{"compound": "PbZn3STe3", "space_group": "No. 160", "method": "HISS", "calculated direct gap Eg,dir [eV]": 1.421, "direction-averaged hole mass mh (harmonic mean) [m₀]": 0.336}
{"compound": "ordered Na1.5Li0.5Se", "space_group": "No. 115", "method": "HSE06", "calculated direct gap Eg,dir [eV]": 3.212}
{"compound": "LaAlSe2", "space_group": "No. 31", "method": "PBEsol", "theoretical density [g/cm3]": 5.749, "mean nearest-neighbour distance [angstrom]": 2.693, "a-axis length [angstrom]": 4.108, "b-axis length [angstrom]": 7.719, "c [angstrom]": 5.899, "mean distance between the Al site and its first-shell neighbors [angstrom]": 2.467}
{"compound": "Pb2Sn3HgTe6", "space_group": "No. 8", "method": "SevenNet-l3i5 (machine-learned potential)", "lowest zone-center optical phonon frequency (negative if imaginary) [cm⁻¹]": 21.12}
{"compound": "BiGaS3", "space_group": "No. 11", "method": "PET-OMAD-S (machine-learned potential)", "incompressibility [GPa]": 23}
{"compound": "CsBe4As3", "space_group": "No. 123", "method": "MS0", "direction-averaged hole mass mh (harmonic mean) [m₀]": 0.275}
{"compound": "CdSiN2", "space_group": "No. 119", "method": "r2SCAN", "mean atomic volume [A^3/atom]": 19}
{"compound": "Si7C", "space_group": "No. 38", "system": "applied [100]–[001] shear of +3.38%", "method": "MACE-MPA-0 (machine-learned potential)", "remark": "without LO-TO splitting", "highest Γ-point phonon frequency [cm⁻¹]": 509}
{"compound": "In2Se", "space_group": "R-3m", "method": "r2SCAN", "mean atomic volume [A^3/atom]": 28}
{"compound": "ordered SrTa0.5Nb0.5F7", "space_group": "No. 6", "system": "biaxially strained by +0.75% in the (001) plane", "method": "PBEsol", "E_strain [meV/atom]": 0.391, "mean in-plane stress (negative in compression) [GPa]": 0.627}
{"compound": "K2ZnZrS4", "space_group": "P2/m", "method": "LDA", "mean atomic volume [A^3/atom]": 21}
{"compound": "ordered Ga0.2Al0.8P0.2As0.8", "space_group": "No. 44", "system": "pressurized to 6 GPa", "method": "r2SCAN", "ε(0)": 10}
{"compound": "Cs2TeCl4Br2", "space_group": "I4/mmm", "method": "mBEEF", "calculated Eg [eV]": 2.6}
{"compound": "ordered ZnSe0.25Te0.75", "space_group": "No. 123", "method": "LDA", "mean atomic volume [A^3/atom]": 21}
{"compound": "Ag3Pt5", "space_group": "No. 38", "method": "EAM (force field)", "incompressibility [GPa]": 217}
{"compound": "ScSbO4", "space_group": "No. 88", "method": "r2SCAN+D3(BJ)", "lowest zone-center optical phonon frequency (negative if imaginary) [cm⁻¹]": -100.4, "one-third of the trace of the high-frequency dielectric tensor": 4.642, "orientationally averaged refractive index in the long-wavelength limit": 2.154, "linear birefringence (e-ray index minus o-ray index)": -0.073}
{"compound": "ordered Zr0.5Ti0.5GeSi", "space_group": "No. 5", "method": "PET-OMAD-S (machine-learned potential)", "remark": "without LO-TO splitting", "highest Γ-point phonon frequency [cm⁻¹]": 371}
{"compound": "BaZnSi3", "space_group": "No. 119", "system": "with the lattice vectors of BaZnAl3", "method": "r2SCAN-L", "average DOS within approximately ±0.2 eV of the Fermi level [states/eV per atom]": 0.401}
{"compound": "Te", "space_group": "No. 152", "method": "LDA", "remark": "doubtful: it relaxed to a cell whose proportions differ from the given one's by over 8%; without LO-TO splitting", "highest Γ-point phonon frequency [cm⁻¹]": 126, "experiment": "highest zone-centre phonon 141.1 cm⁻¹ (hexagonal (trigonal) tellurium, Raman)"}
{"compound": "LiHgBiF6", "space_group": "P3", "method": "SCAN+rVV10", "ΔHf [eV/atom]": -2.4}
{"compound": "YTi2Mn3", "space_group": "No. 123", "method": "PBEsol", "mean atomic volume [A^3/atom]": 15}
{"compound": "LaCuO3", "space_group": "Ama2", "method": "SevenNet-l3i5 (machine-learned potential)", "ΔHf [eV/atom]": -2.0}
{"compound": "Sc2ZrPdPt2", "space_group": "No. 15", "method": "MS-PBEl", "calculated Eg [eV]": 0.0}
{"compound": "WNbC2", "space_group": "No. 157", "method": "HSE06", "average DOS within approximately ±0.4 eV of the Fermi level [states/eV per atom]": 0.236}